In3P2As in P3m1 by PET-OMAD-S (machine-learned potential) (remark: without LO-TO splitting) => highest Γ-point phonon frequency 320 cm^-1
rhombohedral ordered AlAs0.25Sb0.75 in R3m by PET-OMat-S (machine-learned potential) (remark: without LO-TO splitting) => highest Γ-point phonon frequency 351 cm^-1
monoclinic HfWO5 in Pm by CHGNet 0.3.0 (machine-learned potential) (remark: without LO-TO splitting) => highest Γ-point phonon frequency 845 cm^-1
trigonal NbGeC2 in P3m1 by MACE-MPA-0 (machine-learned potential) (remark: without LO-TO splitting) => highest Γ-point phonon frequency 678 cm^-1
orthorhombic GeC2O6 in C222 by MACE-MPA-0 (machine-learned potential) (remark: without LO-TO splitting) => highest Γ-point phonon frequency 1123 cm^-1
tungsten(IV) telluride (WTe2), 2D slab, +1.6% uniaxial strain in its plane, at right angles to a shortest lattice vector by CHGNet 0.3.0 (machine-learned potential) (remark: without LO-TO splitting) => highest Γ-point phonon frequency 185 cm^-1
orthorhombic RbSrI3 in Pnma by PET-OMAD-S+D3(BJ) (machine-learned potential) (remark: doubtful: it relaxed to a cell whose proportions differ from the given one's by over 8%; without LO-TO splitting) => highest Γ-point phonon frequency 151 cm^-1
monoclinic indium(II) selenide, +0.75% uniaxial strain along [010] by PBE+D3 (remark: without LO-TO splitting) => highest Γ-point phonon frequency 211 cm^-1 [lab value: unstrained InSe (gamma (layered), R3m): highest zone-centre phonon 227 cm⁻¹ (Raman)]
trigonal zinc germanium dinitride (ZnGeN2) in P3m1 by PBEsol (remark: without LO-TO splitting) => highest Γ-point phonon frequency 764 cm^-1 [lab value: ZnGeN2 (Pna21): highest zone-centre phonon 785.9 cm⁻¹ (single crystal, polarized micro-Raman)]
monoclinic Li3Cu2SbO6 in C2/m by PET-OMat-S (machine-learned potential) (remark: without LO-TO splitting) => highest Γ-point phonon frequency 633 cm^-1
2H-tungsten(IV) selenide by PBE+D3(BJ) (remark: without LO-TO splitting) => highest Γ-point phonon frequency 306 cm^-1 [lab value: highest zone-centre phonon 310 cm⁻¹ (resonant Raman scattering)]
cubic CuCd in Pm-3m, +1.5% biaxial strain in the (001) plane, other dimensions held by PBEsol (remark: without LO-TO splitting) => highest Γ-point phonon frequency 157 cm^-1
delta-zirconium(II) hydride by CHGNet 0.3.0 (machine-learned potential) (remark: without LO-TO splitting) => highest Γ-point phonon frequency 902 cm^-1
NbN in I41md by r²SCAN (remark: without LO-TO splitting) => highest Γ-point phonon frequency 585 cm^-1
RuCuAl12 in Amm2, at 2.5 GPa by r²SCAN (remark: without LO-TO splitting) => highest Γ-point phonon frequency 452 cm^-1
cubic zirconium(IV) carbide (ZrC) in Fm-3m, on the lattice of TaC by r²SCAN (remark: without LO-TO splitting) => highest Γ-point phonon frequency 549 cm^-1
tetragonal ordered LiTa0.5Nb0.5O3 in P4/m by PET-OMat-S (machine-learned potential) (remark: without LO-TO splitting) => highest Γ-point phonon frequency 865 cm^-1
γ-magnesium dihydride in Pbcn, +2% biaxial strain in the (001) plane by PBE (remark: without LO-TO splitting) => highest Γ-point phonon frequency 1415 cm^-1
trigonal Cd2SnSe3 in P-3m1 by PBE (remark: without LO-TO splitting) => highest Γ-point phonon frequency 155 cm^-1
monoclinic TiYTa2O8 in C2 by MACE-MPA-0 (machine-learned potential) (remark: without LO-TO splitting) => highest Γ-point phonon frequency 726 cm^-1
hexagonal ordered K0.5Li0.5Te in P63/mmc, at 6 GPa by PBEsol (remark: without LO-TO splitting) => highest Γ-point phonon frequency 272 cm^-1
chalcopyrite copper thiogallate in I-42d, started as Cc by PBE (remark: without LO-TO splitting) => highest Γ-point phonon frequency 337 cm^-1 [lab value: highest zone-centre phonon 372 cm⁻¹ (chalcopyrite, Raman spectroscopy)]
K2ClBr in R-3m, -2% biaxial strain in the (0001) plane by vdW-DF2 (remark: without LO-TO splitting) => highest Γ-point phonon frequency 158 cm^-1
rock-salt sodium hydride, +2.4% uniaxial strain along [001], other dimensions held by PBE+D3(BJ) (remark: without LO-TO splitting) => highest Γ-point phonon frequency 570 cm^-1 [lab value: unstrained NaH (Fm-3m): highest zone-centre phonon 500.3 cm⁻¹ (powder, zone-centre TO phonon)]
trigonal Ru2IrNi in P3m1 by PET-OMat-S (machine-learned potential) (remark: without LO-TO splitting) => highest Γ-point phonon frequency 267 cm^-1
W2MoSi6 in C222, +1.2% biaxial strain in the (100) plane by PBEsol (remark: without LO-TO splitting) => highest Γ-point phonon frequency 407 cm^-1
tetragonal TiHfCN in P4/mmm, -1% biaxial strain in the (001) plane by PBE (remark: without LO-TO splitting) => highest Γ-point phonon frequency 604 cm^-1
trigonal titanium orthosilicate (TiSiO4) in P-3m1 by MACE-MPA-0 (machine-learned potential) (remark: without LO-TO splitting) => highest Γ-point phonon frequency 1086 cm^-1
trigonal PbSi2Ge3 in P3m1 by PET-OMat-S (machine-learned potential) (remark: without LO-TO splitting) => highest Γ-point phonon frequency 366 cm^-1
orthorhombic YInAl2N4 in Pmmm by MACE-MPA-0 (machine-learned potential) (remark: without LO-TO splitting) => highest Γ-point phonon frequency 671 cm^-1
rock-salt scandium monosulphide, -0.75% biaxial strain in the (110) plane by BLYP (remark: without LO-TO splitting) => highest Γ-point phonon frequency 282 cm^-1
CoNiAl2 in Imm2 by MACE-MPA-0 (machine-learned potential) (remark: without LO-TO splitting) => highest Γ-point phonon frequency 348 cm^-1